1. Ba3Sn2TiO9 (P4/mmm, no. 123), biaxial ε∥ = +0.8%, (100) plane: GGA-PBEsol elastic strain energy 1.537 meV per atom, direction-averaged in-plane stress σip (positive for tension) 2.515 GPa
2. Sr2TiSnO6 (P4/mmm, no. 123), uniaxial strain ε = -0.5% along [100]: GGA-PBEsol volume 13 Å^3/atom
3. ordered Ga0.2Al0.8P (I-4m2, no. 119), biaxial ε∥ = +0.5%, (001) plane: GFN1-xTB (tight binding) elastic strain energy 0.323 meV per atom, direction-averaged in-plane stress σip (positive for tension) 0.483 GPa
4. TiO2 (Fd-3m, no. 227): r²SCAN theoretical density 3.612 g/cm³, mean nearest-neighbour distance 1.970 Å, unit-cell edge length a 8.375 Å, average Ti-site bond length (6 nearest neighbors) 1.970 Å; vs observed: TiO2 (rutile, P42/mnm): density 4.25 g/cm³ (from X-ray cell)
5. In2GeSiO7 (Cm, no. 8), biaxial ε∥ = +1.5%, (001) plane: MACE-MPA-0 (machine-learned potential) volume 13 Å^3/atom
6. Si6Ge5Sn (P3m1, no. 156): MACE-MPA-0 (machine-learned potential) volume 23 Å^3/atom
7. Re2TeMoO12 (P4mm, no. 99): GGA-PBEsol theoretical density 5.586 g/cm³, unit-cell edge length a 5.387 Å, length of lattice vector c 8.071 Å, average Te-site bond length (6 nearest neighbors) 2.069 Å
8. ScSb5O12 (R-3m, no. 166): MACE-MPA-0 (machine-learned potential) compression modulus 103 GPa
9. rutile MoO2 (P42/mnm), at 5 GPa: PET-OMat-S (machine-learned potential) volume 12 Å^3/atom; vs observed: MoO2 (P42/mnm) at ambient pressure: volume 11.02 Å³/atom (diffraction)
10. Zr2TiSnS8 (P2/m, no. 10): rSCAN density of states N(E) averaged over approximately EF ± 0.4 eV 0.082 states/eV per atom
11. TaW2CN2 (P3m1, no. 156): rSCAN calculated band-gap energy 0.0 eV
12. Mn3Cd3O8 (C2/m), +0.75% uniaxial strain along [010]: GGA-PBEsol maximum distance from O to its first-shell neighbors 2.271 Å, mean strain normal to the load axis -0.186 %
13. HfZr2NbO8 (R-3m, no. 166), under an applied pressure of 5 GPa: AM05 (remark: doubtful) density of states N(E) averaged over approximately EF ± 0.4 eV 0.313 states/eV per atom
14. InGa (Aem2), +1.2% uniaxial strain along [001]: r²SCAN maximum distance from In to its first-shell neighbors 3.157 Å, mean strain normal to the load axis -0.357 %
15. Bi2RuAlO6 (P4/mmm, no. 123): GGA-PBEsol density of states N(E) averaged over approximately EF ± 0.2 eV 0.359 states/eV per atom
16. rock-salt HgS (Fm-3m): GGA-PBE volume 22 Å^3/atom; vs observed: HgS (F-43m): volume 25.05 Å³/atom (diffraction)